DFT results

We ran HSE06 hybrid DFT on Ge<sub>7</sub>SiSn<sub>4</sub> (space group P3m1) and found that its atomic volume is 27 Å^3/atom. We ran rigid-ion Morse (force field) on O<sub>8</sub>SnTi<sub>3</sub> (space group Immm) and found that its atomic volume is 11 Å^3/atom. When Ga<sub>2</sub>O<sub>5</sub>Zn<sub>2</sub> (space group R3m) is calculated with vdW-DF3-opt1, the atomic volume is 11 Å^3/atom. We ran DFT (PBEsol) on HfIr<sub>2</sub>Si<sub>2</sub> (space group I4/mmm) and found that its atomic volume is 15 Å^3/atom. When ordered CaSe<sub>0.5</sub>Te<sub>0.5</sub> (space group R-3m) is calculated with DFT (PBEsol), the atomic volume is 28 Å^3/atom. When AlNaSe<sub>3</sub>SnTe (space group P1) is calculated with PET-OMat-S (machine-learned potential), the atomic volume is 33 Å^3/atom. When KLaO<sub>6</sub>Ti<sub>2</sub> (space group C2/m) (under uniaxial strain of +2% in the [010] direction) is calculated with MACE-MPA-0 (machine-learned potential), the atomic volume is 17 Å^3/atom. When ordered AlAs<sub>0.875</sub>Sb<sub>0.125</sub> (space group P-4m2) is calculated with DFT (PBEsol), the atomic volume is 24 Å^3/atom. When Al<sub>2</sub>Co<sub>2</sub>NiPt (space group P4mm) is calculated with PET-OMat-S (machine-learned potential), the atomic volume is 12 Å^3/atom. We ran r2SCAN meta-GGA on rutile-type O<sub>2</sub>Zr and found that its atomic volume is 13 Å^3/atom. As measured, O2Zr (P21/c) has a volume of 11.73 Å³/atom (298 K, diffraction). We ran Stillinger-Weber (force field) on ordered CdS<sub>0.25</sub>Se<sub>0.75</sub> (space group R3m) (under biaxial strain of -2% in the (0001) plane) and found that its atomic volume is 26 Å^3/atom. We ran DFT (PBEsol) on c-BP and found that its atomic volume is 12 Å^3/atom. When BP (F-43m) is measured, the volume is 11.68 Å³/atom (diffraction).